rhombohedral SnGe4Se2Te3 [R3m, no. 160] | DFT-HSE06 | volume: 26.7 Å³ per atom
orthorhombic ordered Zr0.5Ti1.5Si [Fmm2, no. 42] | DFT-PBEsol | volume: 16.1 Å³ per atom
monoclinic Mg2Cd2TeS3 [Cm, no. 8] | DFT-r2SCAN | volume: 26.4 Å³ per atom
monoclinic BAl4PAs4 [Cm, no. 8] | DFT-r2SCAN | volume: 20.6 Å³ per atom
monoclinic CsHgBrICl [P21/m, no. 11] | SevenNet-0 (machine-learned potential) (remark: doubtful: it relaxed to a cell whose proportions differ from the given one's by over 8%) | volume: 48.3 Å³ per atom
monoclinic La2Ir2AlGa2 [Cm, no. 8] | optB88-vdW | volume: 21.3 Å³ per atom
Ta3W4 [I4/mmm] | PET-MAD-S 1.6 (machine-learned potential) | volume: 16.8 Å³ per atom
Sc2Pd12BiSb [I4/mmm] | DFT-PBEsol | volume: 15.8 Å³ per atom
trigonal Y3AuZn2 [P-3m1, no. 164] | DFT-PBEsol | volume: 22.0 Å³ per atom
monoclinic Sc3Se2S2 [C2/m, no. 12] | DFT-PBEsol | volume: 20.3 Å³ per atom
tetragonal Sc3Au2Cu [P4/mmm, no. 123] | SevenNet-0 (machine-learned potential) | volume: 19.0 Å³ per atom
Sc3Ti3FeBi2 [P-62m] | MS0 (remark: doubtful) | volume: 20.8 Å³ per atom
L12 TiNi3 | MACE-MPA-0 (machine-learned potential) | volume: 11.8 Å³ per atom [observed: TiNi3 (P63/mmc): volume = 11.67 Å³/atom (diffraction)]
rhombohedral In2CoNiSb2 [R3m, no. 160] | MACE-MPA-0 (machine-learned potential) | volume: 20.3 Å³ per atom
Ti2PtS4Se2 [Cm] | rev-vdW-DF2 | volume: 19.9 Å³ per atom
monoclinic Ta2Nb5V5 [P2/m, no. 10] | optPBE-vdW | volume: 16.4 Å³ per atom
rhombohedral LaSc3O6 [R3, no. 146] | r2SCAN-L (remark: doubtful: the cell isn't fully relaxed) | volume: 12.7 Å³ per atom
CdHg3S2TeSe [Amm2] | PET-MAD-S 1.6 (machine-learned potential) | volume: 29.1 Å³ per atom
Zr2CoGe2 [C2/m] | r2SCAN+rVV10 | volume: 16.6 Å³ per atom
trigonal RhNi3Se8 [P-3m1, no. 164] | rVV10 | volume: 19.4 Å³ per atom
triclinic Ca2TiPb3O10 [P-1, no. 2] | DFT-PBEsol | volume: 13.6 Å³ per atom
hexagonal NaLi3B4C4 [P-6m2, no. 187] | DFT-HSE06 | volume: 8.2 Å³ per atom
monoclinic Mg2Cd2S2TeSe [Pm, no. 6] | DFT-r2SCAN | volume: 27.2 Å³ per atom
tetragonal W4Mo5 [I4/mmm, no. 139] | DFT-PBEsol | volume: 15.5 Å³ per atom
monoclinic Sc6AsP2Sb3 [C2/m, no. 12] | r2SCAN+SOC | volume: 22.2 Å³ per atom
tetragonal HfCu4Zn4 [I4/mmm, no. 139] | PET-MAD-S 1.6 (machine-learned potential) (remark: doubtful: it relaxed to a cell whose proportions differ from the given one's by over 8%) | volume: 13.7 Å³ per atom
orthorhombic Cs2Te3 [Cmc21, no. 36] | DFT-r2SCAN | volume: 47.1 Å³ per atom
La3NiCu3 [C2/m] | DFT-PBEsol | volume: 21.7 Å³ per atom
orthorhombic Sn3PbSe2Te2 [Fmm2, no. 42] | DFT-r2SCAN | volume: 31.4 Å³ per atom
monoclinic Hf3TiS4Se4 [Cm, no. 8] | HSE06+D3 | volume: 23.4 Å³ per atom
orthorhombic Ag3BrI2 [Imm2, no. 44] | PET-MAD-S 1.6 (machine-learned potential) | volume: 33.8 Å³ per atom
orthorhombic Cd5ZnS4Se2 [Pmm2, no. 25] | PET-OMat-S (machine-learned potential) | volume: 26.3 Å³ per atom